Simulation summary

formula, symmetry, case, theory, remark, result, observed
ZrB₂, -, "(112̄0) slab, approximately 8 Å thick", r²SCAN, -, DOS near EF (about ±0.2 eV) 0.392 states/eV per atom, -
Al₂O₃, -, "(0001) slab, ~9 Å thick, outermost Al replaced by In", r²SCAN, -, calculated smallest valence-to-conduction band gap at the same k-point 2.518 eV, -
PbGe(110) surface, F4̄3m, 13.6 Å thin film, WC, doubtful: it includes the strain energy of another functional's geometry, surface energy per unit area 0.6 J m⁻², -
NaGaSiGeO₆, C2, -, PBEsol, -, cell volume per atom 11 Å³ per atom, -
CoPdNi₂(010) surface, C2/m, 6.5 Å thin film, PBE, -, mean nearest-neighbor separation 2.433 Å; z_max − z_min of the slab's atomic positions 5.310 Å; shortest interatomic distance 2.399 Å, -
FeS, P4/nmm, "freestanding sheet, thickness of 2 layers", PBE+D3(BJ), doubtful, energy of cleavage 0.5 J m⁻², -
W₃Ta₃B₂P₂, Amm2, -, PET-OMAD-S (machine-learned potential), -, cell volume per atom 13 Å³ per atom, -
PdTe₂(111) surface, Pa3̄, 7.6 Å thin film, PET-OMAD-S (machine-learned potential), -, surface energy per unit area 0.5 J m⁻², -
Ge5Si5C2, Pm, "Ga substituting for Ge (site 2 of 5), 1 in 20", PBEsol+D3(BJ), -, calculated ε(lowest unoccupied) − ε(highest occupied) 0.000 eV, -
Ga₄Al₂P₃SbAs₂, Cm, -, PBE, -, harmonic mean of the directional hole effective masses 0.177 m₀; mixing enthalpy with respect to Cm Ga₄Al₂P₃As₃ and Cm Ga₄Al₂P₃Sb₃ 2.425 meV/atom, -
Ni2Ge, Pnma, "(010) surface, 3.8 Å film", PBEsol, -, surface energy per unit area 1.8 J m⁻², -
CoTiO₃, R3̄, -, PBE, -, maximum local spin moment 2.446 μ_B, "ordered moment = 3.08 μB (ilmenite, for Co, 1.5 K, neutron powder diffraction)"